Ba3Er2P4S16 (Pbcn), on the r2SCAN structure by r²SCAN with independent particles and HSE06's gap, where absorption reaches 1 per μm (remark: 4f levels left out) → calculated optical gap 3.59 eV
δ-CsPbI3 (Pnma, orthorhombic), after r2SCAN+rVV10 structural relaxation by r²SCAN+rVV10 with independent particles and HSE06's gap, where absorption reaches 1 per μm (remark: by direct transitions alone, 0.09 eV above the indirect gap) → calculated optical gap 3.29 eV
rutile MgF2 (P4_2/mnm, tetragonal), based on the r2SCAN crystal structure by G0W0 and the Bethe-Salpeter equation, for the lowest exciton, which may be dark or indirect → calculated optical gap 10.95 eV [experiment: band gap = 12.4 eV (reflectance)]
Na2In2GeS6 (Cc), on the r2SCAN+rVV10 structure by r²SCAN+rVV10 with independent particles and HSE06's gap, where absorption reaches 1 per μm → calculated optical gap 3.56 eV [experiment: band gap = 3.17 eV (powder, 298 K, UV-vis diffuse reflectance)]